| Formula | Symmetry | System | experiment | Functional | Remark | Result |
|---|---|---|---|---|---|---|
| Mg3Cd5 | P3m1 | -3% uniaxial strain along [1-100] | - | GGA-PBE | - | calculated energy gap 0.0 eV |
| Pd2Ni2GeSi3 | Pm | - | - | GGA-PBEsol | - | DOS near EF (about ±0.2 eV) 0.257 states/eV per atom; G_VRH 67.91 GPa; E_VRH 178.7 GPa; Poisson's ratio (Voigt–Reuss–Hill average) 0.316; longitudinal wave speed cL in a polycrystal 5.868 km s⁻¹; vt (polycrystal) 3.044 km s⁻¹ |
| BiSeI | Pnma | - | optical gap 1.28 eV (optical absorption) | HSE06@PBE | - | calculated energy gap 2.1 eV |
| CuHfN2 | P3m1 | - | - | DFT-LDA | - | DOS near EF (about ±0.2 eV) 0.822 states/eV per atom; average vF 2.643 10⁵ m/s |
| ScInGa2O6 | R3 | +1% axial strain in the [1-100] direction | - | GGA-PBEsol | - | length of lattice vector a 5.254 Å; unit-cell parameter c 13.75 Å; ρ 6.032 g/cc; average distance from each atom to its closest neighbor 1.970 Å; shortest In nearest-neighbour distance 2.110 Å; maximum first-shell bond length around indium 2.261 Å |
| KAg3Se2 | C2/m | biaxial ε∥ = +1.6%, (010) plane | - | GGA-PBE | doubtful | DOS near EF (about ±0.4 eV) 0.052 states/eV per atom |
| willemite-II Si3N4 | I-43d | at 6 GPa | Si3N4 (P63/m) at ambient pressure: volume 10.39 Å³/atom (200 K, diffraction) | TPSS | - | volume 9 Å³/atom |
| Si2GeSn | P3m1 | -1.5% axial strain in the [1-100] direction | - | GGA-PBEsol | without LO-TO splitting | highest optical phonon frequency at Γ 439 1/cm |
| TiMoGe | P-62m | - | - | PET-OMat-S (machine-learned potential) | without LO-TO splitting | highest optical phonon frequency at Γ 301 1/cm |
| ScGaAl2N4 | P-42m | [001]–[100] shear strain: +0.75% | - | GLLB-SC | doubtful | mh* (harmonic average over directions) 2.311 m_e |
| MnFe3 | P4/mmm | - | - | GGA-PBE | - | volume 11 Å³/atom |
| CaZnTe2 | R-3m | - | - | vdW-DF-cx | - | bulk elastic modulus 51 GPa |
| KBBF (KBe2BO3F2) | R32 | - | volume 11.78 Å³/atom (diffraction) | SevenNet-l3i5 (machine-learned potential) | - | volume 12 Å³/atom |
| SnSiC2 | P-4m2 | +1% (100) biaxial strain, out-of-plane dimension fixed | - | HSE06@PBE | - | calculated energy gap 1.8 eV |
| FeCoSn2 | P6/mmm | +2.4% biaxial strain in the (0001) plane | - | GGA-PBEsol | - | DOS near EF (about ±0.4 eV) 0.885 states/eV per atom; DOS spin polarization near EF -11.75 %; max. atomic spin moment ms 2.097 μ_B |
| InAlPAs | P3m1 | - | - | MS2 | - | volume 24 Å³/atom |